First-principles data

[HSE06@PBE] LaI3 (R-3): calculated band gap = 4.61 eV; vs expt.: LaI3 (Cmcm): band gap = 3.3 eV
[DFT (PBE)] AuPd, (11-20)-oriented slab, about 7 Å thick ({110} on the underlying cubic axes), with Ag for the outermost Pd: calculated band gap = 0.00 eV
[r2SCAN meta-GGA] defect chalcopyrite In2CdSe4: volume = 29.4 Å³/atom
[HSE06@PBE] GaCa4LiAs4 (010) (Cm), 8.5 Å film: electron affinity = 3.14 eV
[DFT-LDA] Mo4Ti (110) (I4/m), 5.0 Å film: density of states within about 0.2 eV of the Fermi level = 0.971 states/eV per atom
[HSE06@PBE] BiMgK (100) (P4/nmm), 7.3 Å film: calculated band gap = 0.83 eV; vs expt.: bulk BiMgK (P4/nmm): band gap = 0.02 eV (single crystal, 5.2 K, scanning tunnelling spectroscopy)
[DFT (PBE)] FeSi-type RuSi (001), 11.7 Å film (remark: doubtful: it includes the strain energy of another functional's geometry): surface energy = 2.20 J/m2
[PBEsol+D3(BJ)] α-quartz SiO2 (0001) (P3_221), 9.1 Å film: electron affinity = 4.53 eV; vs expt.: SiO2 (phase not stated): electron affinity = 0.9 eV